Simulation summary

K2PdF3Cl (Amm2), neutral Cl vacancy, 28-atom cell / DD-r2SCANH / calculated HOMO-LUMO gap: 5.275 eV / total spin magnetic moment of the cell: 1 μ_B / maximum atom-resolved spin moment: 0.756 μ_B
Al<sub>2</sub>Nb<sub>3</sub> (No. 127) / DFT (PBEsol) / mean atomic volume: 16.8 Å³/atom
Al (P4132), (001) surface, 8.7 Å film / DFT-LDA (remark: doubtful: it includes the strain energy of another functional's geometry) / specific surface energy: 1.02 J/m^2; vs lab value: Al (Fm-3m): mean surface energy 1.08 J/m² (solid at melting point)
V<sub>2</sub>BiYO<sub>8</sub> (No. 119) / PET-OMat-S+D3(BJ) (machine-learned potential) / bulk modulus B<sub>0</sub>: 127 GPa
Zn<sub>3</sub>HgSTe<sub>3</sub> (No. 156), (11-20) face, 8.5 Å film / HSE06 hybrid DFT / ionization potential: 5.71 eV
K3NaFe2O8 (P-3m1) / PBEsol+U / maximum atom-resolved spin moment: 1.640 μ_B
NaAg2AsO4(100) surface (I-42m, #121), 7.4 Å film / r2SCAN meta-GGA / calculated E<sub>g</sub> (direct): 1.034 eV
AlInV<sub>4</sub>C<sub>2</sub> (No. 187) / MS-PBEl / density of states N(E) averaged over approximately E<sub>F</sub> ± 0.4 eV: 0.605 states/eV per atom
Pt<sub>3</sub>W (No. 194), Nb substitutional on W, 1 in 6 / SevenNet-l3i5 (machine-learned potential) / substitution energy: -1.35 eV
SnGe2Si3N8 (R-3m), neutral Ge-on-Si antisite, 28-atom cell, from the pure elements / r2SCAN meta-GGA / formation enthalpy: 2.56 eV
Al<sub>2</sub>Hf<sub>5</sub>N<sub>3</sub> (No. 166), neutral Al vacancy, 40-atom cell / DFT (PBEsol) / density of states N(E) averaged over approximately E<sub>F</sub> ± 0.4 eV: 0.437 states/eV per atom
LiNbO3-type magnesium titanate (No. 161), Bi substitutional on Ti, 1 in 8 / DFT (PBEsol) / substitution energy: 7.34 eV
Cd<sub>4</sub>MgSeTe<sub>4</sub> (No. 8) / DFT (PBEsol) / formation energy per atom: -0.50 eV atom⁻¹
AgY<sub>4</sub>La (No. 123), Cd substitutional on Ag, 1 in 4 / DFT-LDA / density of states N(E) averaged over approximately E<sub>F</sub> ± 0.4 eV: 1.455 states/eV per atom
RuMgO<sub>4</sub>, film with its surfaces parallel to the (001) planes, about 10 Å thick (on the ordered crystal's own axes), with Se for the outermost O / DFT (PBEsol) / magnetic moment: 0.06 Bohr magnetons per atom
PtCu3 (P63/mmc) / MACE-MPA-0 (machine-learned potential) / formation energy per atom: -0.12 eV atom⁻¹; vs lab value: PtCu3 (Pm-3m): formation enthalpy -0.112 eV per atom